| Crystal | Symmetry | Case | Method | Remark | Result | measured |
|---|---|---|---|---|---|---|
| Cs2YAsSe | P-6m2 | +1.6% uniaxial strain along [11-20] | PET-OMat-S (machine-learned potential) | doubtful: it relaxed to a cell whose proportions differ from the given one's by over 8% | frequency of the lowest Γ-point optical mode (negative values denote imaginary frequencies) 19.60 cm⁻¹ | - |
| In2GaAlP4 | I-4 | - | revTPSS | - | effective mass of electrons 0.13 m₀ | - |
| ZrSiO₄ | No. 47 | at 5 GPa | MACE-MPA-0 (machine-learned potential) | - | volume per atom 11 Å3/atom | ZrSiO4 (I41/amd) at ambient pressure: volume = 10.86 Å³/atom (diffraction) |
| GeSiO₂S₂ | No. 5 | - | GGA-PBEsol | doubtful | harmonic average of the effective mass of holes over crystal directions 2.093 m₀ | - |
| L12 TaCo₃ | - | - | SevenNet-0 (machine-learned potential) | - | volume per atom 12 Å3/atom | volume = 12.36 Å³/atom (diffraction) |
| SrCaRu₂O₆ | No. 121 | at 12 GPa | PET-OMat-S (machine-learned potential) | - | volume per atom 11 Å3/atom | - |
| CaHgBi | No. 189 | - | MACE-MPA-0 (machine-learned potential) | - | C11 33.22 GPa; C12 38.73 GPa; C13 21.24 GPa; C33 42.10 GPa; C44 -1.41 GPa | - |
| La₃Fe₅SiO₁₄ | No. 143 | - | PBE+U | - | formation enthalpy -2.7 eV per atom | - |